Calculated properties

Formula; Symmetry; System; Theory; Result; lab value
Ti4CN; Cmmm; -; hybrid DFT (HSE06); "density of states within about 0.4 eV of the Fermi level 0.395 states/eV per atom; highest zone-centre vibration of the computed cell 715.9 cm⁻¹"; -
Ti3N; R-3c; -; PET-MAD-S 1.6 (machine-learned potential); bulk modulus 167 GPa; -
Ti4PdAg3; P4/mmm; on the lattice of Sc4PdAg3; MS2; "density of states within about 0.2 eV of the Fermi level 0.864 states/eV per atom; spin polarisation near the Fermi level 8.05 %; largest spin moment on one atom 1.122 μB"; -
Sr2AgMg; Amm2; -; PET-OMAD-S (machine-learned potential); lowest optical phonon at the zone centre (negative if imaginary) 72.10 cm⁻¹; -
Ga4PAs3; P-4m2; -; revM06; calculated smallest direct gap 3.037 eV; Ga4PAs3 (alloy, F-43m): band gap 1.72 eV (film, photoluminescence)
skippenite (Bi2Se2Te); R-3m; [1-100]–[11-20] shear strain: +3.6%; rVV10; lowest optical phonon at the zone centre (negative if imaginary) 39.17 cm⁻¹; -
NaSc2NbO6; R3; -; hybrid DFT (HSE06); energy of formation -3.13 eV per atom; -
Mo3Ag; P2/m; -; r²SCAN+SOC; "density of states within about 0.2 eV of the Fermi level 0.720 states/eV per atom; mean Fermi velocity 4.054 10⁵ m/s"; -